First-principles data

- orthorhombic MgCs2Br4 (Pnma, orthorhombic): HSEsol computed smallest valence-to-conduction band separation at the same k-point 5.39 eV, calculated density 3.68 g/cm3, energy relative to the most stable decomposition products 16 meV per atom
- monoclinic TaTe2 (Cm, monoclinic): r2SCAN+rVV10 volume 27.4 Å^3/atom [lab value: TaTe2 (C2/m): volume 26.32 Å³/atom (diffraction)]
- cubic Zn6NbZr (Fm-3m, cubic): r2SCAN meta-GGA calculated density 7.68 g/cm3, cohesive energy 2.85 eV atom⁻¹, DOS at the Fermi level 0.603 per eV per atom
- tetragonal BiPbLa4 (I4mm, tetragonal): r2SCAN meta-GGA E_form -0.80 eV atom⁻¹
- monoclinic SrBaLi4Te4 (P2/m, monoclinic): HSE06 with spin-orbit coupling minimum direct gap minus fundamental gap from HSE06 with spin-orbit coupling 0.04 eV, HSE06 band gap reduction due to spin-orbit coupling 0.29 eV
- triclinic SbNH3Cl5 (P1, triclinic): r2SCAN+D4 E_form -0.66 eV atom⁻¹
- RbB(OH)4 (I-4): DD-r2SCANH with spin-orbit coupling computed band gap 10.11 eV
- monoclinic Co2BaO4 (C2, monoclinic): r2SCAN+U largest atomic magnetic moment 2.72 μ_B, saturation magnetisation μ_0M_s 0.00 T, energy of the lowest non-ferromagnetic order relative to the ferromagnetic state -243 meV per magnetic atom